Simulation summary

Q: What does rigid-ion Morse (force field) give for MgZnO2 (space group Cmmm) (at 1.5 GPa)?
A: The volume is 12 Å³/atom.

Task: estimate the PBEsol result for Zr3Pt (space group Pm-3n).
Answer: volume 20 Å³/atom

Task: estimate the HSE06 result for ordered Mg0.25Cd0.75S (space group R3m, no. 160).
Answer: volume 25 Å³/atom

Q: What does HSE06+D3(BJ) give for BiSbSe2Te (space group P21/m, no. 11) (pressurized to 3 GPa)?
A: The volume is 26 Å³/atom.

In the lab, unstrained Co2C (Pnnm) shows a volume of 9.38 Å³/atom (diffraction).
Task: estimate the r2SCAN result for Co2C (space group Pnnm, no. 58) (-1.5% equibiaxial strain in (001)).
Answer: volume 9 Å³/atom

Q: What does r2SCAN give for γ-MoC (space group P-6m2) (+3% biaxial strain in the (10-10) plane)?
A: The volume is 11 Å³/atom.

Task: estimate the HISS+SOC result for La6LuScO2 (space group Fm-3m) (+1% biaxial strain in the (001) plane).
Answer: volume 28 Å³/atom

Q: What does r²SCAN+rVV10 give for PdNi3Si4 (space group Amm2, no. 38) (-1% equibiaxial strain in (100))?
A: The volume is 12 Å³/atom.

Q: What does PET-OMat-S (machine-learned potential) give for Mo3AlNi2 (space group P3m1)?
A: The volume is 14 Å³/atom.

Task: estimate the MS-PBEl result for Au3Ag2In (space group P-6m2, no. 187).
Answer: volume 18 Å³/atom

Task: estimate the PET-OMat-S+D3(BJ) (machine-learned potential) result for ScSb3Se6 (space group R3m).
Answer: volume 26 Å³/atom

Q: What does r2SCAN give for HfMoTi2N4 (space group Pmmm, no. 47)?
A: The volume is 10 Å³/atom.

Q: What does SevenNet-l3i5 (machine-learned potential) give for TaNbW8Mo2 (space group P-1)?
A: The volume is 16 Å³/atom.

Task: estimate the TPSS result for ordered TaW0.5Mo0.5 (space group F-43m, no. 216).
Answer: volume 17 Å³/atom

Task: estimate the HSE06 result for AgZn2 (space group P-3m1, no. 164).
Answer: volume 16 Å³/atom

Q: What does r2SCAN give for K2Ba2BiSb (space group P-4m2, no. 115)?
A: The volume is 48 Å³/atom.